DFT results

orthorhombic MoReS2Te2 (Imm2, no. 44) (-1.5% biaxial strain in the (001) plane) was studied in PET-OMAD-S (machine-learned potential), where its cell volume per atom equals 21.1 Å³ per atom.
rhombohedral niobium ditelluride (NbTe2) (R3m, no. 160) (at 8 GPa) was studied in optB88-vdW, where its cell volume per atom equals 24.5 Å³ per atom. Experiment gives NbTe2 (C2/m) at ambient pressure a volume of 26.20 Å³/atom (diffraction).
Within PBE+D3(BJ), trigonal In2SSe (P3m1, no. 156) is found to have a cell volume per atom of 27.7 Å³ per atom.
fluorite-type SnO2 (Fm-3m) was studied in PET-MAD-S 1.6 (machine-learned potential), where its cell volume per atom equals 10.9 Å³ per atom. Measurements on SnO2 (P42/mnm) find a volume of 11.92 Å³/atom (diffraction).
tetragonal Na2O3Zn2 (P43212, no. 96) (+2% biaxial strain in the (100) plane) was studied in DFT (PBEsol), where its cell volume per atom equals 13.0 Å³ per atom. As measured, unstrained Na2O3Zn2 (P21/c) has a volume of 12.91 Å³/atom (diffraction).
orthorhombic HfSi4TiZr2 (Pmm2, no. 25) (at 12 GPa) was studied in r2SCAN meta-GGA, where its cell volume per atom equals 15.6 Å³ per atom.
orthorhombic PbSSeSn (Pmm2, no. 25) (-1.5% uniaxial strain along [001]) was studied in PET-OMat-S (machine-learned potential), where its cell volume per atom equals 28.1 Å³ per atom.
Within SevenNet-0 (machine-learned potential), rhombohedral GaLu2Pt8Sb (R3m, no. 160) (at 20 GPa) is found to have a cell volume per atom of 16.7 Å³ per atom.
zinc-blende magnesium selenide was studied in DFT (PBEsol), where its cell volume per atom equals 26.1 Å³ per atom.
orthorhombic BaO3PdSr (Imm2, no. 44) (at 6 GPa) was studied in DFT (PBEsol), where its cell volume per atom equals 15.3 Å³ per atom.
tetragonal SrTe2 (I4/mcm, no. 140) was studied in r2SCAN meta-GGA, where its cell volume per atom equals 35.3 Å³ per atom.
Bi2O2Te (I4/mmm) was studied in PW91, where its cell volume per atom equals 20.7 Å³ per atom.